Calculated properties

We ran sX-LDA on CsRbO2 [C2/c] and found that its calculated VBM–CBM gap is 3.11 eV.
We ran N12 on ZrTiPt2Si2 [P-4m2] and found that its average volume per atom is 17.4 Å³/atom.
When BeZnSeTe [Pmm2] is calculated with HSE06, the calculated VBM–CBM gap is 2.29 eV.
We ran HSE06 on SrTlO6I [P312] and found that its calculated minimum vertical band gap is 3.414 eV.
We ran PBEsol on La2NiGa10 [I4/mmm] and found that its E_form is -0.52 eV/atom.
We ran PBEsol+D4 on CO2 [R-3c] (under 1 GPa pressure) and found that its average volume per atom is 13.3 Å³/atom. When CO2 (Pa-3) at ambient pressure is measured, the volume is 14.82 Å³/atom (150 K, diffraction).
We ran r2SCAN on Na2GeMoN4 [I-4] and found that its elastic Debye temperature θD is 449.0 K.
We ran PBEsol+DMFT on Ni8Mg [I4/mmm] (constrained to the Ni8Al lattice) and found that its maximum PM-phase persistent d-shell moment is 0.259 μ_B, its largest equal-time local magnetic moment of any d shell is 1.014 μ_B and its mass enhancement factor is 2.109.